Simulation summary

At the TASK level, NaZnP (P63/mmc) shows a calculated energy gap of 2.49 eV. According to PBEsol, Sn4SiGe3 (P3m1) has a calculated energy gap of 0.00 eV. According to HSE03, CdZnS2 (Pmn2_1) (constrained to the CdZnSe2 lattice) has a calculated energy gap of 1.93 eV. According to HSE06, AgInGeSe4 (I-4) (+1.5% strain along [001], no Poisson relaxation) has a calculated energy gap of 1.88 eV. In the lab, unstrained AgInGeSe4 (tetragonal) shows a band gap of 1.58 eV. At the r²SCANh level, Cs2OsO2Br4 (C2/m) shows a calculated energy gap of 2.90 eV. According to HSE06, MgCo3Al2 (P4/mmm) has a calculated energy gap of 0.00 eV. According to PBEsol, LiCuGa2Se2S2 (C2) has a calculated energy gap of 1.29 eV. According to MS-B86bl, HfSnS2Te2 (P3m1) (uniaxial strain ∥ [11-20]: +1%) has a calculated energy gap of 0.00 eV. According to r²SCAN+D3(BJ), tantalum(IV) selenide (R-3m) ([1-100]–[11-20] shear strain: +1.12%) has a calculated energy gap of 0.00 eV. As measured, unstrained TaSe2 (P63/mmc) has a band gap of 0 eV (a metal, no gap). According to PBEsol+D3(BJ), InGa3P4 (R3m) has a calculated energy gap of 0.96 eV. According to r2SCAN, KMgZnBO3Br2 (R3) has a calculated energy gap of 4.80 eV. According to HSE06, Sn7Si9 (R3m) has a calculated energy gap of 0.00 eV.